Simulation summary

monoclinic ordered AgInS0.5Se1.5 (space group C2); LDA; formation energy -0.4 eV per atom
tetragonal strontium niobium tin oxide Sr2NbSnO6 (space group P4/mmm); BLYP; formation energy -2.7 eV per atom
trigonal Ge2SbAlTe5 (space group P3m1), ordered, space group P3m1, 30% unlike pairs; LDA; density of states within about 0.4 eV of the Fermi level 0.187 states/eV per atom
A15 Ta3Si (space group Pm-3n); MACE-MPA-0 (machine-learned potential); formation energy -0.3 eV per atom; vs measured: Ta3Si (P42/n): formation enthalpy -37 kcal/mol (298 K)
orthorhombic intermetallic Pd3Au3Sn2 (space group Pmm2), (001) plane strained biaxially by -2.4%, remaining dimensions unchanged; r2SCAN+rVV10; calculated band gap 0.0 eV
tetragonal HfSiS (space group P4/nmm), biaxial ε∥ = +2%, (001) plane; AM05; calculated band gap 0.0 eV; vs measured: unstrained HfSiS (PbFCl-type tetragonal, P4/nmm): band gap 0 eV (metallic, no gap)
Nb2AlC MAX phase (space group P63/mmc); PET-MAD-S 1.6 (machine-learned potential); volume 15 Å³ per atom
SnSiO4 (space group P2), +0.75% uniaxial strain along [010]; PBEsol; lattice constant a 5.748 Å; lattice constant b 5.022 Å; lattice constant c 9.307 Å; density 3.910 g/cm³; mean distance to the nearest neighbour 1.716 Å; shortest distance from Sn to its first shell of neighbours 1.929 Å
FePt2Ni (space group P4/mmm), -2.4% uniaxial strain along [001]; MACE-MPA-0 (machine-learned potential); energy relative to the unstrained cell 2.662 meV/atom; uniaxial stress, positive in tension -2.460 GPa
In3NSb2 (space group Immm), on the lattice of In3NAs2; PBE; density of states within about 0.2 eV of the Fermi level 0.306 states/eV per atom
K2TaVO6 (space group P4/mmm); LDA (remark: doubtful: it includes the strain energy of another functional's geometry); formation energy -2.7 eV per atom
hexagonal WZrS3Te (space group P-6m2), in the unit cell of WMoS3Te; PBE+D3(BJ) (remark: doubtful); density of states within about 0.4 eV of the Fermi level 0.319 states/eV per atom